In₂N₂S₂Zr in P-6m2, at a pressure of 8 GPa | PBE | lattice constant a 3.505 Å | lattice constant c 11.20 Å | density 5.758 g/cm³ | mean distance to the nearest neighbour 2.375 Å | shortest distance from Zr to its first shell of neighbours 2.024 Å | longest distance from Zr to its first shell of neighbours 2.024 Å
BiCo₄Ga in P-6m2 | PBE | lattice constant a 4.259 Å | lattice constant c 5.231 Å | density 10.40 g/cm³ | mean distance to the nearest neighbour 2.417 Å
CsSrCl3 in Cmcm, +0.75% biaxial strain in the (100) plane | PBEsol | lattice constant a 4.281 Å | lattice constant b 14.37 Å | lattice constant c 10.86 Å | density 3.252 g/cm³ | mean distance to the nearest neighbour 2.979 Å | shortest distance from Cl to its first shell of neighbours 2.850 Å
BiMnMoO₆ in C2 | PBE+U | lattice constant a 16.40 Å | lattice constant b 5.509 Å | lattice constant c 5.554 Å | β of the conventional cell 96.20 °
Ga4AsP3 in P-43m | PBE | lattice constant a 5.563 Å | density 4.308 g/cm³ | mean distance to the nearest neighbour 2.402 Å
GaAlBN3 in Cm, at 4 GPa | r2SCAN+D3(BJ) | lattice constant a 10.41 Å | lattice constant b 2.798 Å | lattice constant c 8.620 Å | density 4.562 g/cm³ | mean distance to the nearest neighbour 1.698 Å | shortest distance from N to its first shell of neighbours 1.479 Å
W3MoSi8 in C2/m, +0.75% uniaxial strain along [010] | PBEsol | lattice constant a 12.37 Å | lattice constant b 3.224 Å | lattice constant c 8.440 Å | density 8.992 g/cm³ | mean distance to the nearest neighbour 2.590 Å | shortest distance from Si to its first shell of neighbours 2.577 Å
rhombohedral perovskite AlBiO₃, at a pressure of 2.5 GPa | PBEsol | lattice constant a 5.350 Å | lattice constant c 13.19 Å | density 8.656 g/cm³ | mean distance to the nearest neighbour 1.972 Å | shortest distance from Al to its first shell of neighbours 1.880 Å | longest distance from Al to its first shell of neighbours 1.955 Å [lab value: AlBiO3 (R3c) at ambient pressure: a = 5.375, c = 13.391 Å (powder); AlBiO3 (perovskite, R3c) at ambient pressure: density 8.201 g/cm³ (from unit-cell volume)]
SnSi2CGe2 in Imm2, +2.4% biaxial strain in the (100) plane | PBE | lattice constant a 3.804 Å | lattice constant b 11.60 Å | lattice constant c 5.556 Å | density 4.501 g/cm³ | mean distance to the nearest neighbour 2.158 Å | shortest distance from Sn to its first shell of neighbours 2.318 Å
Al₅As₂PSb₂ in Cm, under uniaxial strain of -1.2% in the [001] direction | PBE | lattice constant a 13.74 Å | lattice constant b 4.170 Å | lattice constant c 10.07 Å | density 3.687 g/cm³ | mean distance to the nearest neighbour 2.484 Å | shortest distance from Sb to its first shell of neighbours 2.641 Å
AsPRb₂V in Immm | PBEsol | lattice constant a 4.734 Å | lattice constant b 4.891 Å | lattice constant c 11.80 Å | density 3.982 g/cm³ | mean distance to the nearest neighbour 2.751 Å
CoGaNa₂O₄ in P-3m1, at a pressure of 10 GPa | PBE | lattice constant a 2.918 Å | lattice constant c 10.37 Å | density 5.182 g/cm³ | mean distance to the nearest neighbour 2.052 Å | shortest distance from Co to its first shell of neighbours 1.939 Å | longest distance from Co to its first shell of neighbours 1.939 Å
W2MoO9 in P-3m1 | r2SCAN | lattice constant a 5.379 Å | lattice constant c 6.586 Å | density 6.115 g/cm³ | mean distance to the nearest neighbour 1.899 Å
HfO₈Zr₃ in Pm, -1.2% biaxial strain parallel to (001) | PBEsol | lattice constant a 5.313 Å | lattice constant b 3.370 Å | lattice constant c 7.718 Å | density 6.971 g/cm³ | mean distance to the nearest neighbour 2.087 Å | shortest distance from Zr to its first shell of neighbours 2.052 Å
Ge2Si in P3m1 | PBE | lattice constant a 3.987 Å | lattice constant c 19.75 Å | density 4.235 g/cm³ | mean distance to the nearest neighbour 2.444 Å
I₂PRb₅ in P4/mmm, at a pressure of 0.5 GPa | PBE+D3(BJ) | lattice constant a 5.948 Å | lattice constant c 11.69 Å | density 2.859 g/cm³ | mean distance to the nearest neighbour 3.496 Å | shortest distance from P to its first shell of neighbours 3.687 Å | longest distance from P to its first shell of neighbours 3.687 Å
Al₃C₃In in P-6m2, under uniaxial strain of -0.5% in the [0001] direction | LDA | lattice constant a 3.379 Å | lattice constant c 9.306 Å | density 4.182 g/cm³ | mean distance to the nearest neighbour 2.001 Å | shortest distance from C to its first shell of neighbours 1.951 Å | longest distance from C to its first shell of neighbours 2.103 Å
Ta2O5 in Cmmm | PBEsol | lattice constant a 3.849 Å | lattice constant b 13.01 Å | lattice constant c 3.868 Å | density 7.575 g/cm³ | mean distance to the nearest neighbour 1.937 Å [lab value: Ta2O5 (α (tetragonal)): density 8.37 g/cm³ (296 K)]
MgO₈W₂Zn in P2 | PBE | lattice constant a 4.739 Å | lattice constant b 5.782 Å | lattice constant c 4.975 Å | density 7.130 g/cm³ | mean distance to the nearest neighbour 1.891 Å | β of the conventional cell 90.63 °
CdPbS₂ in Cm, under uniaxial strain of -0.75% in the [001] direction | PBE | lattice constant a 21.14 Å | lattice constant b 4.080 Å | lattice constant c 6.995 Å | density 6.712 g/cm³ | mean distance to the nearest neighbour 2.802 Å | shortest distance from Pb to its first shell of neighbours 2.910 Å
Na2CoNiF6 in C2 | PBE+U | lattice constant a 5.685 Å | lattice constant b 5.743 Å | lattice constant c 8.060 Å | β of the conventional cell 90.30 °
Al₂GeO₇Si in Cm, +1% biaxial strain parallel to (001) | PBE | lattice constant a 6.495 Å | lattice constant b 7.969 Å | lattice constant c 4.941 Å | density 3.689 g/cm³ | mean distance to the nearest neighbour 1.715 Å | shortest distance from Si to its first shell of neighbours 1.600 Å
B₆Ba₂NiO₁₂ in R-3 | PBE+U | lattice constant a 7.118 Å | lattice constant c 16.88 Å
P in Cmce | PBE+D3(BJ) | lattice constant a 3.316 Å | lattice constant b 10.19 Å | lattice constant c 4.179 Å | density 2.915 g/cm³ | mean distance to the nearest neighbour 2.223 Å [lab value: a = 3.314, b = 10.48, c = 4.375 Å (A17 orthorhombic, 300 K, high-pressure powder XRD, on the paper's own axes), density 2.62 g/cm³ (black, 298 K)]